Calculated properties

Within DFT (PBE), 14H-silicon carbide (biaxially strained by +3% in the (0001) plane) is found to have an a of 3.193 Å, a c-axis lattice parameter of 35.28 Å, a density of 2.992 g/cm^3, an average nearest-neighbor distance of 1.907 Å, a min. C–1NN distance of 1.905 Å and a maximum first-shell C–neighbour separation r_max of 1.945 Å. In the lab, unstrained SiC (6H, P63mc) shows a density of 3.211 g/cm³ (293 K). In the lab, unstrained SiC (P3m1) shows a = 3.08, c = 35.277 Å (diffraction).
La3Ir8Ni [P63/mmc, #194] was studied in DFT (PBE), where its a equals 5.394 Å and its c-axis lattice parameter equals 17.55 Å.
Within DFT (PBEsol), ordered Ga0.5Al0.5N [P3m1, #156] (biaxially strained by -3% in the (0001) plane) is found to have an a of 3.052 Å, a c-axis lattice parameter of 5.173 Å, a density of 4.964 g/cm^3, an average nearest-neighbor distance of 1.882 Å, a min. Ga–1NN distance of 1.902 Å and a maximum first-shell Ga–neighbour separation r_max of 1.946 Å.
A15 V3Ge [Pm-3n, #223] ([111] axis strained uniaxially by +2%) was studied in DFT (r2SCAN), where its a equals 4.749 Å, its density equals 6.993 g/cm^3, its average nearest-neighbor distance equals 2.444 Å, its min. V–1NN distance equals 2.375 Å, its maximum first-shell V–neighbour separation r_max equals 2.966 Å and its mean lateral strain ε_lat equals -0.712 %. Experimentally, unstrained V3Ge (beta-W type (A15), Pm-3n) has a = 4.769 Å (X-ray diffraction).
Within DFT (PBE), CrFeO3 [R-3, #148] ([0001] axis strained uniaxially by -1.2%) is found to have an a of 5.046 Å, a c-axis lattice parameter of 13.56 Å, a density of 5.193 g/cm^3, an average nearest-neighbor distance of 1.940 Å, a min. O–1NN distance of 1.937 Å and a maximum first-shell O–neighbour separation r_max of 2.230 Å. Experiment gives unstrained CrFeO3 (R-3c) a density of 5 g/cm³.
fcc platinum was studied in DFT (r2SCAN), where its a equals 3.943 Å, its density equals 21.13 g/cm^3, its average nearest-neighbor distance equals 2.788 Å, its min. Pt–1NN distance equals 2.788 Å and its maximum first-shell Pt–neighbour separation r_max equals 2.788 Å. In experiments on Pt (Fm-3m), a = 3.92 Å (fcc) and the density is 21.4 g/cm³ (at STP).
Within DFT (LDA), CoVSe4 [Cmmm, #65] is found to have an a of 7.835 Å, a length of lattice vector b of 8.004 Å, a c-axis lattice parameter of 3.463 Å, a density of 6.511 g/cm^3, an average nearest-neighbor distance of 2.332 Å and a min. Se–1NN distance of 2.306 Å.
Within DFT (PBEsol), Ti2NbVN4 [C2/m, #12] is found to have an a of 9.921 Å, a length of lattice vector b of 2.987 Å, a c-axis lattice parameter of 5.163 Å, a density of 6.514 g/cm^3, an average nearest-neighbor distance of 2.062 Å and a β (conventional cell) of 99.94 deg.
Within DFT (PBEsol), rutile-type cobalt(II) fluoride (biaxially strained by -1.6% in the (001) plane) is found to have an a of 4.542 Å, a c-axis lattice parameter of 3.237 Å, a density of 4.821 g/cm^3, an average nearest-neighbor distance of 1.956 Å, a min. Co–1NN distance of 1.956 Å and a maximum first-shell Co–neighbour separation r_max of 2.048 Å. In the lab, unstrained CoF2 (P42/mnm) shows a density of 4.43 g/cm³. In the lab, unstrained CoF2 (rutile, P42/mnm) shows a = 4.695, c = 3.179 Å.
Within DFT (PBEsol), TaVN2 [P4/mmm, #123] is found to have an a of 3.014 Å, a c-axis lattice parameter of 4.250 Å, a density of 11.18 g/cm^3, an average nearest-neighbor distance of 2.125 Å, a min. Ta–1NN distance of 2.125 Å and a maximum first-shell Ta–neighbour separation r_max of 2.131 Å.
Ge2HfNbO6 [I4mm, #107] (under 6 GPa pressure) was studied in DFT (PBEsol), where its a equals 5.580 Å, its c-axis lattice parameter equals 8.129 Å, its density equals 6.727 g/cm^3, its average nearest-neighbor distance equals 1.999 Å and its average distance from the Nb site to its 5 nearest neighbors equals 1.964 Å.
Fe2Pt3Pd3 [P4mm, #99] (biaxially strained by +0.8% in the (001) plane) was studied in DFT (PBEsol), where its a equals 3.871 Å, its c-axis lattice parameter equals 7.603 Å, its density equals 14.81 g/cm^3, its average nearest-neighbor distance equals 2.706 Å, its min. Pd–1NN distance equals 2.701 Å and its maximum first-shell Pd–neighbour separation r_max equals 2.737 Å.
ordered Mg0.25Cd0.5Zn0.25O [P3m1, #156] was studied in DFT (PBEsol), where its a equals 3.396 Å, its c-axis lattice parameter equals 11.21 Å, its density equals 5.612 g/cm^3, its average nearest-neighbor distance equals 2.041 Å, its min. O–1NN distance equals 1.945 Å and its maximum first-shell O–neighbour separation r_max equals 2.206 Å.
ordered Hf0.25Ti0.75O2 [Fmm2, #42] (under 3 GPa pressure) was studied in DFT (PBEsol), where its a equals 6.021 Å, its length of lattice vector b equals 14.10 Å, its c-axis lattice parameter equals 14.35 Å, its density equals 2.455 g/cm^3, its average nearest-neighbor distance equals 1.797 Å and its average distance from the Ti site to its 4 nearest neighbors equals 1.789 Å.
ScAl3C3 [P63/mmc] was studied in DFT (PBEsol), where its a equals 3.345 Å, its c-axis lattice parameter equals 16.64 Å, its density equals 3.335 g/cm^3, its average nearest-neighbor distance equals 2.060 Å, its min. C–1NN distance equals 1.931 Å and its maximum first-shell C–neighbour separation r_max equals 2.058 Å. When it is measured, a = 3.355, c = 16.776 Å.
Within DFT (PBEsol), BTaO4 [I41/amd] is found to have an a of 6.219 Å, a c-axis lattice parameter of 5.480 Å, a density of 8.016 g/cm^3 and an average nearest-neighbor distance of 1.565 Å. In experiments on it, a = 6.213, c = 5.486 Å (zircon type) and the density is 7.86 g/cm³ (behierite).
ordered Sc0.5In0.5N [R-3m, #166] (under 8 GPa pressure) was studied in DFT (PBE), where its a equals 3.240 Å, its c-axis lattice parameter equals 15.52 Å, its density equals 6.631 g/cm^3, its average nearest-neighbor distance equals 2.255 Å, its min. Sc–1NN distance equals 2.235 Å and its maximum first-shell Sc–neighbour separation r_max equals 2.235 Å.
MnCoSn2O6 [R3] (-3% biaxial strain in the (0001) plane) was studied in DFT (PBE) (remark: not the ground state), where its a equals 5.227 Å, its c-axis lattice parameter equals 14.71 Å, its density equals 6.402 g/cm^3, its average nearest-neighbor distance equals 2.039 Å, its min. O–1NN distance equals 2.022 Å and its maximum first-shell O–neighbour separation r_max equals 2.329 Å.
Within PBE+D3(BJ), TiSn3S3Se5 [P3m1] (-0.5% biaxial strain in the (0001) plane) is found to have an a of 3.688 Å, a c-axis lattice parameter of 23.68 Å, a density of 5.329 g/cm^3, an average nearest-neighbor distance of 2.612 Å, a min. Sn–1NN distance of 2.592 Å and a maximum first-shell Sn–neighbour separation r_max of 2.689 Å.
ordered Cd0.5Zn0.5O [Pmc21, #26] was studied in DFT (PBEsol), where its a equals 3.380 Å, its length of lattice vector b equals 5.990 Å, its c-axis lattice parameter equals 5.491 Å, its density equals 6.267 g/cm^3, its average nearest-neighbor distance equals 2.025 Å and its min. Cd–1NN distance equals 2.183 Å.
ZrNbN2 [P3m1, #156] was studied in DFT (PBE), where its a equals 3.194 Å, its c-axis lattice parameter equals 15.52 Å, its density equals 7.708 g/cm^3, its average nearest-neighbor distance equals 2.243 Å, its min. Nb–1NN distance equals 2.221 Å and its maximum first-shell Nb–neighbour separation r_max equals 2.242 Å.
Within PBE+U, Eu2NdNi13B2 [P6/mmm] is found to have an a of 5.061 Å and a c-axis lattice parameter of 10.84 Å.
Ti2TaW3 [P3m1, #156] (biaxially strained by +1.6% in the (0001) plane) was studied in DFT (r2SCAN), where its a equals 4.581 Å, its c-axis lattice parameter equals 5.501 Å, its density equals 13.76 g/cm^3, its average nearest-neighbor distance equals 2.737 Å, its min. Ta–1NN distance equals 2.747 Å and its maximum first-shell Ta–neighbour separation r_max equals 3.286 Å.
ordered WS1.5Se0.5 [P3m1, #156] was studied in PBE+D3(BJ), where its a equals 3.184 Å, its c-axis lattice parameter equals 12.29 Å, its density equals 8.352 g/cm^3, its average nearest-neighbor distance equals 2.430 Å, its min. W–1NN distance equals 2.406 Å and its maximum first-shell W–neighbour separation r_max equals 2.527 Å.